Experimentally, TiC (Fm-3m) has a = 4.32 Å and a density of 4.94 g/cm³ (fcc). At the DFT-PBEsol level, rock-salt TiC shows a lattice parameter a of 4.293 angstrom, a density of 5.028 g/cm3, an average nearest-neighbor distance of 2.146 angstrom, a shortest center-to-vertex distance in the C coordination polyhedron of 2.146 angstrom and a longest C–X distance (X = first-shell neighbor) of 2.146 angstrom.
In experiments on TiSe2 (P-3m1) at ambient pressure, a = 3.528, c = 6.003 Å. In experiments on TiSe2 (hexagonal, P-3m1) at ambient pressure, the density is 5.26 g/cm³. At the PBE+D3(BJ) level, 1T-TiSe2 (at a pressure of 4.5 GPa) shows a lattice parameter a of 3.407 angstrom, a c of 5.651 angstrom, a density of 6.017 g/cm3, an average nearest-neighbor distance of 2.513 angstrom, a shortest center-to-vertex distance in the Se coordination polyhedron of 2.513 angstrom and a longest Se–X distance (X = first-shell neighbor) of 2.513 angstrom.
According to LAK, monoclinic Ge1 O7 Si1 Y2 [Cm] (under biaxial strain of +1.5% in the (010) plane) has a computed min. direct gap of 4.893 eV.
At the DFT-PBEsol level, a freestanding sheet of Ge1 Se1 (biaxially strained in plane by -1%) (remark: without LO-TO splitting) shows a maximum zone-center phonon frequency (no LO-TO splitting) of 235 cm^-1.
As measured, unstrained NiFe (alloy, Fm-3m) has an ordered moment of 2.6 μB (for Fe, neutron diffuse scattering). According to DFT-PBEsol, L10 NiFe [P4/mmm] (+2% biaxial strain in the (001) plane, other dimensions held) has a near-Fermi-level density of states (DOS, window half-width ≈ 0.2 eV) of 0.647 states/eV per atom, a mean Fermi speed of 4.421 10⁵ m/s, a spin polarisation in the vicinity of the Fermi level of -47.31 %, a largest local spin magnetic moment μ_spin of 2.626 μB, a strain energy of 10.92 meV/atom and a mean biaxial stress (tension positive) of 8.572 GPa.
At the SevenNet-0 (machine-learned potential) level, K2PbSiO4 [Pmmm] (remark: doubtful: it includes the strain energy of another functional's geometry) shows an E_form of -1.33 eV/atom.
According to TPSS, V2CN [P4/mmm] has a computed electronic band gap of 0.00 eV.
According to GFN1-xTB (tight binding), cubic C1 Ge3 Si4 [P-43m] (under biaxial strain of +3% in the (111) plane) has a near-Fermi-level density of states (DOS, window half-width ≈ 0.2 eV) of 0.131 states/eV per atom, a strain energy of 20.18 meV/atom and a mean biaxial stress (tension positive) of 5.300 GPa.